Simulation summary

Q: What does rVV10 give for C16H6S6 (C2/c, monoclinic) (pressure: 6 GPa)?
A: The volume per atom is 10 A^3/atom.
Experimentally, C16H6S6 (C2/c) at ambient pressure has a volume of 12.73 Å³/atom (160 K, diffraction).

Q: What does SevenNet-l3i5 (machine-learned potential) give for Hf4Ta4Ti7Mn (P-43m, cubic)?
A: The volume per atom is 18 A^3/atom.

Q: What does DFT-PBEsol give for K2NiF4-type La2NiO4 (+4.5% [001] uniaxial strain) (remark: not the ground state; doubtful)?
A: The volume per atom is 13 A^3/atom.
As measured, unstrained La2NiO4 (I4/mmm) has a volume of 13.52 Å³/atom (diffraction).

Q: What does MACE-MPA-0 (machine-learned potential) give for zirconium germanate (P21/c, monoclinic)?
A: The volume per atom is 11 A^3/atom.
When ZrGeO4 (I41/a) is measured, the volume is 10.41 Å³/atom (diffraction).

Task: estimate the DFT-PBEsol result for Pb2ZrO6 (P-3m1, trigonal).
Answer: volume per atom 12 A^3/atom

Q: What does DFT-r2SCAN give for TiCoNiAl (P4222, tetragonal)?
A: The volume per atom is 12 A^3/atom.

Q: What does mBEEF give for Sc4Sb2PTe (P4/mmm, tetragonal)?
A: The volume per atom is 24 A^3/atom.

Q: What does r2SCAN+D3(BJ) give for hafnium triselenide (P21/m, monoclinic) (-0.75% [010] uniaxial strain)?
A: The volume per atom is 23 A^3/atom.

Q: What does HSE12 give for NdCuSn3 (I4mm, tetragonal) (remark: not the ground state)?
A: The volume per atom is 25 A^3/atom.

Q: What does MEAM (force field) give for Co3Pd5 (P4/mmm, tetragonal) (-1.5% isotropic strain within the (001) plane)?
A: The volume per atom is 13 A^3/atom.

Q: What does DFT-PBEsol give for Fe4Pt4Ni (I4/mmm, tetragonal) (pressure: 8 GPa)?
A: The volume per atom is 13 A^3/atom.

Task: estimate the MACE-MPA-0+D3(BJ) (machine-learned potential) result for VSn2Pt2S10 (P-3m1, trigonal).
Answer: volume per atom 20 A^3/atom

Task: estimate the SevenNet-0 (machine-learned potential) result for PtAu2AgIn2 (R3m, rhombohedral) (pressure: 4.5 GPa).
Answer: volume per atom 21 A^3/atom

Q: What does HSE06+D3 give for C20H18 (C2, monoclinic) (+3.6% isotropic strain within the (001) plane)?
A: The volume per atom is 9 A^3/atom.
In experiments on unstrained C20H18 (C2), the volume is 9.16 Å³/atom (130 K, diffraction).

Task: estimate the DFT-HSE06 result for Ti2ZrPd4Ge2Si2 (Immm, orthorhombic).
Answer: volume per atom 16 A^3/atom

Q: What does DFT-PBEsol give for VRuMn2 (P4/mmm, tetragonal) (remark: not the ground state)?
A: The volume per atom is 12 A^3/atom.

Task: estimate the PET-OMAD-S (machine-learned potential) result for Au2Ag4Sn3 (P-1, triclinic).
Answer: volume per atom 20 A^3/atom

Q: What does DFT-r2SCAN give for Sc2In3BN6 (P3m1, trigonal)?
A: The volume per atom is 11 A^3/atom.

Q: What does r2SCAN+rVV10 give for C6H12O6Re2S2 (P-1, triclinic) (pressure: 2 GPa)?
A: The volume per atom is 10 A^3/atom.
When C6H12O6Re2S2 (P-1) at ambient pressure is measured, the volume is 11.32 Å³/atom (173 K, diffraction).

Task: estimate the DFT-HSE06 result for Ca5MgTe5S (Cm) (+1.5% biaxial strain in the (100) plane).
Answer: volume per atom 31 A^3/atom

Q: What does r2SCAN+D3(BJ) give for ZrS3 (Cmcm) (+1% uniaxial strain along [001])?
A: The volume per atom is 21 A^3/atom.

Q: What does DFT-r2SCAN give for ScIrCoSi (F-43m, cubic)?
A: The volume per atom is 14 A^3/atom.

Q: What does DFT-r2SCAN give for Rb5AuO2Se (P4/mmm, tetragonal)?
A: The volume per atom is 33 A^3/atom.

Q: What does DFT-r2SCAN give for FeCoAl4O8 (F-43m, cubic) (remark: not the ground state)?
A: The volume per atom is 10 A^3/atom.

Task: estimate the DFT-PBEsol result for Sr2CuO2I (R-3m) (-2.4% biaxial strain in the (0001) plane).
Answer: volume per atom 23 A^3/atom

Q: What does DFT-PBEsol give for HgCu8 (I4/mmm, tetragonal)?
A: The volume per atom is 12 A^3/atom.

Q: What does DFT-HSE06 give for ZrGaNi6 (P4/mmm, tetragonal)?
A: The volume per atom is 12 A^3/atom.

Task: estimate the DFT-PBEsol result for HfNiGe2 (Pmn21, orthorhombic) (+3% isotropic strain within the (100) plane).
Answer: volume per atom 16 A^3/atom

Task: estimate the PET-OMAD-S (machine-learned potential) result for In4GaScSb6 (Pmm2, orthorhombic).
Answer: volume per atom 34 A^3/atom

Q: What does DFT-HSE06 give for γ-titanium aluminide (P4/mmm, tetragonal) (+1% [001] uniaxial strain)?
A: The volume per atom is 16 A^3/atom.

Task: estimate the DFT-r2SCAN result for Mg5Zr3 (I4/mmm, tetragonal).
Answer: volume per atom 22 A^3/atom

Task: estimate the DFT-PBEsol result for Hf3TaN (Pm-3m, cubic).
Answer: volume per atom 17 A^3/atom